Simulation summary

compound & space group & system & method & remark & result & expt. \\
\hline
MgV2B6 & R-3m & - & GGA-PBE & - & magnetic moment per atom 0.00 μB/atom & - \\
3R-LaCuO2 & - & - & r²SCAN & - & density ρ 5.38 g/cm³; energy relative to the most stable decomposition products 19 meV per atom; atomisation energy per atom 5.87 eV atom⁻¹ & - \\
Fe2CoIr & Fm-3m & - & r²SCAN & - & calculated bandgap 0.00 eV & - \\
tetragonal Pr2NiO4 & I4/mmm & - & r2SCAN+U & 4f moments left out & magnetic moment per atom 0.00 μB/atom & - \\
spinel ZnGa2O4 & - & - & HSE & - & calculated bandgap 4.40 eV & - \\
Ti2CrH6 & Fm-3m & - & r²SCAN & - & density ρ 4.23 g/cm³; energy relative to the most stable decomposition products 91 meV per atom; atomisation energy per atom 3.26 eV atom⁻¹; D(EF) 0.29 per eV per atom & - \\
NaHF2 & I-4m2 & without spin polarization & GGA-PBE & - & enthalpy of formation -2.19 eV atom⁻¹ & NaHF2 (R-3m): formation enthalpy = -920.5 kJ/mol (298.15 K, evaluated thermochemical table) \\
Li3Ca3SbAs2 & P-62m & - & r²SCAN & - & B0 45 GPa & - \\